DFT results

Compound & Symmetry & Case & Method & Remark & Result & experimental value \\
\hline
Pb3Be3S2Se4 & Cm, #8 & uniaxial [010] strain of -0.75% & PBEsol+D3(BJ) & - & atomic volume 23 Å³/atom & - \\
Sn4As3P & Pm-3m & - & DFT (r2SCAN) & without LO-TO splitting & highest Γ-point phonon frequency 173 cm-1 & - \\
PbGe3 & P-4m2, #115 & - & DFT (PBEsol) & - & density of states within about 0.2 eV of the Fermi energy 0.119 states/eV per atom; VRH shear modulus G 28.44 GPa; VRH Young's modulus 72.19 GPa; elastic modulus C11 93.29 GPa; elastic modulus C12 24.67 GPa; elastic modulus C13 38.58 GPa & - \\
BaSrSbCl & R3m, #160 & - & DFT (r2SCAN) & - & hole effective mass (harmonic mean over directions) 0.657 m_e; VRH shear modulus G 10.69 GPa; VRH Young's modulus 27.79 GPa; elastic modulus C11 44.28 GPa; elastic modulus C12 21.05 GPa & - \\
Fe3Pd3Co2 & Pmmm, #47 & - & DFT (PBEsol) & - & magnetic moment per atom 1.6 μ_B/atom & - \\
cubic perovskite sodium tantalum oxide & - & - & hybrid DFT (HSE06) & doubtful & me* 0.41 m_e & - \\
AlB2-type plutonium diboride & P6/mmm, #191 & uniaxial [0001] strain of +3% & DFT (r2SCAN) & not the ground state & atomic volume 12 Å³/atom & unstrained PuB2 (P6/mmm): volume = 11.38 Å³/atom (diffraction) \\
Na2InAlSe4 & I-4, #82 & - & AM05 & without LO-TO splitting & highest Γ-point phonon frequency 365 cm-1 & - \\
alpha-niobium dioxide & I41/a, #88 & [001]–[110] shear strain: +3.6% & TASK & - & calculated electronic band gap 0.9 eV & unstrained NbO2 (I41/a): band gap = 0.88 eV \\
Ag2CdZn3Ga2S8 & P1 & - & DFT-LDA & - & calculated smallest valence-to-conduction band gap at the same k-point 1.237 eV & - \\
wurtzite aluminum nitride & - & - & hybrid DFT (HSE06) & - & calculated electronic band gap 5.6 eV & band gap = 6.28 eV \\
CuSiBiS & R3m, #160 & - & PBE0 & - & calculated smallest valence-to-conduction band gap at the same k-point 1.814 eV; median photon energy of the optical transitions 4.579 eV & - \\